Computed values

| formula | symmetry | system | functional | remark | result | lab value |
|---|---|---|---|---|---|---|
| PbMg2I6 | R3m, no. 160 | -0.8% uniaxial deformation along [0001] | PBE+D3(BJ) | - | energy difference ΔE with respect to the unstrained lattice 0.151 meV/atom; uniaxial normal stress (compression negative) -0.162 GPa | - |
| Hf3SnO8 | P-43m | at 10 GPa | DFT-LDA | - | calculated direct gap Eg,dir 4.230 eV | - |
| TaNbN2 | Pmm2 | - | MACE-MPA-0 (machine-learned potential) | - | lowest q = 0 optical phonon frequency ν_opt (minus sign if imaginary) 157.7 1/cm | - |
| Sr2ZrTiO6 | Amm2 | started as Amm2 | MACE-MPA-0 (machine-learned potential) | - | ΔEf -3.31 eV per atom | - |
| AgCuHg | Imma, no. 74 | - | GGA-PBEsol | - | cell parameter a 5.066 Å; unit-cell edge length b 5.586 Å; unit cell dimension c 7.138 Å; crystallographic density Dx 12.23 g/cm³; mean NN distance 2.674 Å | - |
| bismuth oxide iodide | - | 2D form, ε = +3% along the shortest lattice translation, zero transverse strain | GGA-PBE | - | energy difference ΔE with respect to the unstrained lattice 6.128 meV/atom; σ2D (uniaxial, tensile positive) 2.280 N/m | - |
| NbW2Mo | P4mm, no. 99 | - | GGA-PBEsol | - | θD from the mean sound velocity 384.9 K | - |
| Th2Au | I4/mcm, no. 140 | - | GGA-PBEsol | - | mean atomic volume 26.8 A^3/atom | volume = 27.79 Å³/atom (diffraction) |
| MoSSe | P-6m2 | P-6m2 order with 30% unlike pairs | GFN1-xTB (tight binding) | doubtful: it relaxed to a cell whose proportions differ from the given one's by over 8% | relative energy taking the P-6m2 atomic ordering with 35% unlike-species pairs as zero -5.986 meV/atom | - |
| Pb2AlTaO6 | P4/mmm | - | revPBE | doubtful: it includes the strain energy of another functional's geometry | ΔEf -2.00 eV per atom | - |
| InGaTe2 | I222, no. 23 | biaxially strained by +2% in the (100) plane, cell otherwise fixed | GGA-PBE | - | calculated energy band gap 0.18 eV | - |
| AgCuCoO2 | Pnma | - | PBE+U | - | ΔEf -0.77 eV per atom | - |
| HfZr3O8 | P-4m2, no. 115 | - | B3LYP | - | calculated energy band gap 6.06 eV | - |
| HfSn2SiO8 | Cmmm | +3% biaxial strain in the (001) plane | GGA-PBEsol | - | distance from tin to the furthest atom in its first coordination sphere 2.149 Å; εzz (z normal to the (001) plane) -1.663 % | - |
| HfSnSi2O8 | I-4m2, no. 119 | [100]–[001] shear strain: +3% | HSE06@PBE | - | calculated energy band gap 4.40 eV | - |
| WGe2 | I4/mmm | at 1.5 GPa | r²SCAN | - | density of states N(E) averaged over approximately EF ± 0.2 eV 0.199 states/eV per atom; Fermi-surface average of vF 4.711 10⁵ m/s | - |